DFT results

Within DFT (PBE), rocksalt cesium fluoride is found to have an ε(0) of 10.5. In experiments on CsF (Fm-3m), the static permittivity is 8.08 (293 K).

tantalum phosphide [#109] (-4.5% [100] uniaxial strain) was studied in DFT (PBEsol), where its average volume per atom equals 15.3 Å^3/atom.

Within PBE+D3(BJ), ReSSe [#186] is found to have an elastic tensor component C<sub>33</sub> of 67.82 GPa and an elastic tensor component C<sub>44</sub> of 21.32 GPa.

WNbS<sub>2</sub>Te<sub>2</sub> [#156] (-2% [11-20] uniaxial strain) was studied in rVV10, where its average volume per atom equals 23.0 Å^3/atom.

the hafnium titanium oxide Hf<sub>2</sub>TiO<sub>6</sub> [#164] (constrained to the Hf<sub>2</sub>ZrO<sub>6</sub> lattice) was studied in r2SCAN meta-GGA (remark: doubtful), where its CBM effective mass equals 2.59 m_0.

MgY4ScRh2 [R-3m] was studied in SevenNet-l3i5 (machine-learned potential), where its E<sub>f</sub> equals -0.31 eV atom⁻¹.

Within GFN1-xTB (tight binding), the titanium tungsten molybdenum sulfide Ti<sub>2</sub>WMoS<sub>8</sub> [#156] (strained +1.2% in shear between [1-100] and [11-20]) is found to have a theoretical bandgap energy of 0.00 eV.

Within r2SCAN meta-GGA, Zr2NbO6 [P-3m1] is found to have a density of states N(E) averaged over approximately E<sub>F</sub> ± 0.2 eV of 0.668 states/eV per atom.

the cobalt nickel silicide Co<sub>3</sub>NiSi<sub>8</sub> [#139] (+2.25% (001) biaxial strain, out-of-plane dimension fixed) was studied in SevenNet-l3i5 (machine-learned potential), where its strain energy E<sub>s</sub> equals 14.29 meV/atom and its half-trace of the in-plane stress tensor (compression negative) equals 7.380 GPa.

HfAg5Sn2 [Pmm2] was studied in DFT (PBEsol), where its density of states N(E) averaged over approximately E<sub>F</sub> ± 0.2 eV equals 0.427 states/eV per atom.

Within r2SCAN meta-GGA, the tungsten vanadium nitride W<sub>2</sub>VN<sub>3</sub> [#12] (remark: doubtful: it includes the strain energy of another functional's geometry) is found to have an E<sub>f</sub> of -0.38 eV atom⁻¹.

Within BLYP, the scandium indium gallium nitride Sc<sub>2</sub>In<sub>2</sub>GaN<sub>5</sub> [#160] (remark: doubtful) is found to have a hole effective mass m<sub>h</sub>* harmonically averaged over directions of 0.669 m_0.